{"formula": "HfTi₂Pt₄Sb₄", "sg": "Aem2", "xc": "PBEsol", "remark": "doubtful: it relaxed to a cell whose proportions differ from the given one's by over 8%", "hole mass (harmonic mean over directions) [m_e]": 0.491, "energy relative to the I-42m order [meV/atom]": -3.422}
{"formula": "delafossite CuGaO₂", "sg": "R3̄m", "case": "-0.75% axial strain in the [112̄0] direction", "xc": "AM05", "remark": "doubtful", "hole mass (harmonic mean over directions) [m_e]": 1.061}
{"formula": "Sr₄Zr₄O₁₁", "sg": "Amm2", "xc": "v2-sregTM", "remark": "doubtful: the gap is so narrow that the bands may be inverted", "hole mass (harmonic mean over directions) [m_e]": 0.958}
{"formula": "orthorhombic ZnGeN₂", "case": "+0.75% axial strain in the [100] direction", "xc": "mBJ", "hole mass (harmonic mean over directions) [m_e]": 0.638}
{"formula": "CuGaP₂Se₆", "sg": "P3̄1c", "xc": "r2SCAN+D3(BJ)", "remark": "doubtful", "hole mass (harmonic mean over directions) [m_e]": 0.813}
{"formula": "MgZn₂Cl₆", "sg": "C2/m", "case": "-0.75% isotropic strain within the (001) plane", "xc": "vdW-DF-cx", "remark": "doubtful", "hole mass (harmonic mean over directions) [m_e]": 1.132}
{"formula": "TiZrSnS₆", "sg": "R3̄", "case": "R3̄ site ordering, fraction of unlike pairs = 100%", "xc": "r2SCAN+rVV10", "hole mass (harmonic mean over directions) [m_e]": 0.764, "energy relative to the R3 order [meV/atom]": 0.024}
{"formula": "Ge₃Si₃N₈", "sg": "C2", "case": "keeping the Sn₃Si₃N₈ lattice", "xc": "PBEsol", "remark": "doubtful", "hole mass (harmonic mean over directions) [m_e]": 1.428}
{"formula": "Au₂GeSe₃", "sg": "Cmc2₁", "case": "+0.75% isotropic strain within the (100) plane", "xc": "rev-vdW-DF2", "hole mass (harmonic mean over directions) [m_e]": 0.900, "energy relative to the unstrained cell [meV/atom]": 0.318, "mean in-plane stress, positive in tension [GPa]": 0.294}
{"formula": "CBrN", "sg": "R3m", "xc": "r2SCAN+D4", "hole mass (harmonic mean over directions) [m_e]": 1.640}
{"formula": "Ba₃SrNi₄O₈", "sg": "Imm2", "case": "+1% axial strain along [001] at fixed cross-section", "xc": "r2SCAN", "remark": "doubtful", "hole mass (harmonic mean over directions) [m_e]": 1.323}
{"formula": "NaLiSc₂S₄", "sg": "P3m1", "case": "-3% isotropic strain within the (0001) plane", "xc": "PBEsol", "hole mass (harmonic mean over directions) [m_e]": 0.463, "energy relative to the unstrained cell [meV/atom]": 16.52, "mean in-plane stress, positive in tension [GPa]": -4.848}
{"formula": "Zn2As2O7", "sg": "P-1", "xc": "PBEsol", "hole mass (harmonic mean over directions) [m_e]": 2.426, "shear modulus (Hill average) [GPa]": 33.50, "Young's modulus (Hill average) [GPa]": 91.60, "median energy of the optical transitions [eV]": 8.498, "Poisson's ratio (Hill average)": 0.367}
{"formula": "Al2SeSCl2", "sg": "Pm", "case": "-1.2% uniaxial strain along [010]", "xc": "r2SCAN+D4", "hole mass (harmonic mean over directions) [m_e]": 0.795, "median energy of the optical transitions [eV]": 8.106}
{"formula": "Ga₆AlPSb₆", "sg": "Imm2", "case": "-2% isotropic strain within the (001) plane", "xc": "r2SCAN", "hole mass (harmonic mean over directions) [m_e]": 0.181, "energy relative to the unstrained cell [meV/atom]": 7.026, "mean in-plane stress, positive in tension [GPa]": -2.109}
{"formula": "Pb₂Mg₆Se₄Te₃S", "sg": "Fmm2", "case": "under biaxial strain of -3% in the (001) plane, other dimensions fixed", "xc": "PBEsol+D3(BJ)", "hole mass (harmonic mean over directions) [m_e]": 1.611}
{"formula": "Pb5GeO8", "sg": "P-1", "case": "-1% biaxial strain in the (001) plane", "xc": "rev-vdW-DF2", "remark": "doubtful", "hole mass (harmonic mean over directions) [m_e]": 2.058}
{"formula": "Sn₂TiO₄", "sg": "P4₂/mbc", "case": "+3% axial strain in the [110] direction", "xc": "r2SCAN", "hole mass (harmonic mean over directions) [m_e]": 0.932, "energy relative to the unstrained cell [meV/atom]": 4.507, "uniaxial stress, positive in tension [GPa]": 3.296}
{"formula": "SnSi₂O₆", "sg": "C222", "case": "+2.4% isotropic strain within the (001) plane", "xc": "r2SCAN", "remark": "doubtful", "hole mass (harmonic mean over directions) [m_e]": 2.970}
{"formula": "TlAt", "sg": "Fm3̄m", "xc": "PBEsol", "hole mass (harmonic mean over directions) [m_e]": 0.266, "shear modulus (Hill average) [GPa]": 7.31, "Young's modulus (Hill average) [GPa]": 19.32, "elastic constant C11 [GPa]": 47.68, "elastic constant C12 [GPa]": 3.14}
{"formula": "InGaB₂N₄", "sg": "P3m1", "xc": "LDA", "hole mass (harmonic mean over directions) [m_e]": 0.574, "shear modulus (Hill average) [GPa]": 79.81, "Young's modulus (Hill average) [GPa]": 214.5, "elastic constant C11 [GPa]": 289.6, "elastic constant C12 [GPa]": 201.2}
{"formula": "Rb2SrSn2S4", "sg": "C2/m", "case": "-1% biaxial strain in the (001) plane", "xc": "WC", "hole mass (harmonic mean over directions) [m_e]": 0.574}
{"formula": "KHS", "sg": "Pmm2", "xc": "r2SCAN+D3(BJ)", "remark": "doubtful", "hole mass (harmonic mean over directions) [m_e]": 0.992}
{"formula": "CaGa₄O₇", "sg": "C2/c", "xc": "EV93", "remark": "doubtful", "hole mass (harmonic mean over directions) [m_e]": 1.981}
{"formula": "AlB₂N₂As", "sg": "Fmm2", "xc": "TASK", "remark": "doubtful", "hole mass (harmonic mean over directions) [m_e]": 0.708}
{"formula": "Br3F", "sg": "Cmc21", "xc": "LDA", "hole mass (harmonic mean over directions) [m_e]": 3.195}
{"formula": "La₄Al₃InO₁₂", "sg": "P1̄", "xc": "PBEsol", "remark": "doubtful", "hole mass (harmonic mean over directions) [m_e]": 2.298}
{"formula": "NaCaIrH₆", "sg": "P4/nmm", "case": "+0.8% isotropic strain within the (001) plane", "xc": "HSE06", "remark": "doubtful", "hole mass (harmonic mean over directions) [m_e]": 3.431}
{"formula": "CdSnCl₆", "sg": "P312", "xc": "PBEsol+D3", "remark": "doubtful", "hole mass (harmonic mean over directions) [m_e]": 2.103}
{"formula": "Sr₂AsBr", "sg": "R3̄m", "case": "keeping the Sr₂AsCl lattice", "xc": "PBEsol", "hole mass (harmonic mean over directions) [m_e]": 0.521, "shear modulus (Hill average) [GPa]": 22.47, "Young's modulus (Hill average) [GPa]": 56.58, "elastic constant C11 [GPa]": 75.33, "elastic constant C12 [GPa]": 23.55}
{"formula": "Sr₂BiTaO₆", "sg": "Amm2", "case": "keeping the Ba₂BiTaO₆ lattice", "xc": "r2SCAN", "remark": "doubtful", "hole mass (harmonic mean over directions) [m_e]": 0.727}
{"formula": "double perovskite Sr₂NiWO₆", "sg": "I4/m", "case": "+2% axial strain along [001] at fixed cross-section", "expt.": "unstrained Sr2NiWO6 (tetragonal B-site ordered double perovskite, I4/m): ordered moment 1.9 μB (for Ni, 1.5 K, neutron powder diffraction)", "xc": "mBJ", "hole mass (harmonic mean over directions) [m_e]": 0.830, "largest spin moment on one atom [μB]": 1.808}